DFT results

In4Te2SeS [Pm], two-dimensional (2D) nanosheet, 2L / DFT-LDA / calculated E_g 0.79 eV
InCu3O2(0001) slab [R-3m], film thickness 13.0 Å / PBE+U / calculated E_g 0.64 eV
BP [P-6m2] / LDA (VWN) / calculated E_g 0.57 eV [experimental value: BP (F-43m): band gap = 2.0 eV (298 K)]
Ge4H, sheet, with Cl for the outermost H / BLYP (remark: doubtful: the gap is so narrow that the bands may be crossed or inverted) / calculated E_g 0.09 eV
PbCaTi2O6 [I-42m] / PBE0 / calculated E_g 3.78 eV
orthorhombic LaScO3 [Pnma] / HSE06+D3(BJ)-ATM / calculated E_g 5.89 eV [experimental value: band gap = 6.0 eV (onset of optical conductivity)]
TaAsO5 [P4/nmm] / r²SCANh / calculated E_g 4.79 eV
Ca2WSeO8 [I-4] / GW (G0W0@PBE) / calculated E_g 6.17 eV
Sc3Al2N5 [Immm] / WC / calculated E_g 0.49 eV
Sn2TiSiO8 [Pm] / DFT (PBE) / calculated E_g 1.50 eV
PbPTe3 [R-3] / HSE06@PBE / calculated E_g 1.35 eV
BaSrF4(11-20) slab [R-3m], film thickness 8.6 Å / DFT (PBE) / calculated E_g 5.46 eV
GeSnO4 [Cmmm] / HSE06@PBE / calculated E_g 2.79 eV
Ta2WRu(110) slab [P4/mmm], film thickness 9.0 Å / WC / calculated E_g 0.00 eV
trigonal Y2O2S(11-20) slab, film thickness 3.8 Å / HSE06@PBE / calculated E_g 3.86 eV [experimental value: bulk Y2O2S (P-3m1): band gap = 4.8 eV]
alpha-GaGeTe, two-dimensional (2D) nanosheet, 2L / PBE+D3(BJ) / calculated E_g 0.53 eV